NaLaCdTe3 [Cmcm] | r2SCAN+rVV10 | V/N: 34 Å³/atom
sanguite (KCuCl3) [P21/c] | r2SCAN+rVV10 shifted to the HSE06 gap | refractive index for 589 nm light polarised at an angle of 8° to the a-axis: 1.75 | RI at 589 nm (along b): 1.82 | refractive index at 589 nm nearly normal to the ab plane: 2.15; vs experimental value: refractive index 1.653 (at 589 nm, least principal value)
CaNi4Sn12 [Im-3] | r2SCAN meta-GGA | Drude plasma frequency: 3.45 eV | root-mean-square Fermi velocity: 4.94 ×10⁵ m/s | resistivity–mean free path product (ρλ): 22.2 ×10⁻¹⁶ Ω m²
cubic Laves phase ThOs2 | r2SCAN meta-GGA | B0: 224 GPa
KPtF6 [R-3m] | HSE06 hybrid DFT | computed band gap: 1.3 eV
La4Ni3Ru [Pmm2] | r2SCAN meta-GGA | B0: 54 GPa
Y3In2Al [Cmmm] | r2SCAN meta-GGA | real part of the dielectric constant at a wavelength of 633 nm: -3.8 | imaginary part of the relative permittivity at 633 nm: 27
C4H12GaNO [P2_1/c] | r2SCAN+rVV10 | nitrogen 2p occupation number per atom: 2.9 | barycentre of the filled part of the N 2p band referenced to the valence band edge Ev: -5.45 eV | hydrogen 1s occupation number per atom: 0.7 | barycentre of the filled part of the H 1s band referenced to the valence band edge Ev: -5.62 eV | gallium 4s occupation number per atom: 0.8 | barycentre of the filled part of the Ga 4s band referenced to the valence band edge Ev: -5.76 eV
Zr6AgBi [Fmmm] | r2SCAN meta-GGA | D(EF): 0.98 per eV per atom
BaSrMg2Bi4 [I4mm] | r2SCAN+rVV10 | V/N: 33 Å³/atom
Sr3Co2NbO9 [C2] | r2SCAN+U shifted to the HSE06 gap | refractive index for 589 nm light polarised at an angle of 29° to the a-axis: 1.90 | RI at 589 nm (along b): 2.93 | n(589 nm) at 29° from c: 3.20
Zr4IrPt [P4/mcc] | r2SCAN meta-GGA | B0: 142 GPa
BaPtSn4 [Cmcm] | r2SCAN meta-GGA | electric field gradient (EFG) Vzz at barium nuclei: -2.97 ×10²¹ V/m² | ηQ(Ba): 0.19 | size of the Ba NMR quadrupolar coupling CQ: 16.9 MHz | highest Ba NQR frequency: 8.51 MHz
Mg3TaPt12 [P4/mmm] | r2SCAN meta-GGA | tantalum 5d occupation number per atom: 3.8 | centre of gravity of the occupied Ta 5d states with respect to the Fermi energy: -4.08 eV | platinum 5d occupation number per atom: 9.0 | centre of gravity of the occupied Pt 5d states with respect to the Fermi energy: -3.47 eV
Cs4GeSb2Cl12 [R-3m] | r2SCAN+rVV10 | heat of formation: -1.7 eV atom⁻¹
MnZnGa [Cmcm] | r2SCAN meta-GGA | size of the Zn NMR quadrupolar coupling CQ: 2.84 MHz | highest Zn NQR frequency: 0.843 MHz | electric field gradient (EFG) Vzz at gallium nuclei: 1.03 ×10²¹ V/m² | ηQ(Ga): 0.16 | size of the Ga NMR quadrupolar coupling CQ: 4.26 MHz | highest Ga NQR frequency: 2.14 MHz